Ru4SiGe (P-6m2), on the lattice of Co4SiGe by GGA-PBE -> DOS near EF (about ±0.2 eV) 1.084 states/eV per atom
Ge1 Si1 Sn1 (#156) by GGA-PBEsol -> mean atomic volume 26 Å³ per atom
CrFeP (Pnma) by GGA-PBE -> mean atomic volume 11 Å³ per atom; vs measured: volume 11.55 Å³/atom (diffraction)
ordered GaTe0.5Se0.5 (#160), -1.5% biaxial strain in the (0001) plane, other dimensions held by PBE+D3(BJ) (remark: without LO-TO splitting) -> maximum zone-center phonon frequency (no LO-TO splitting) 300 cm^-1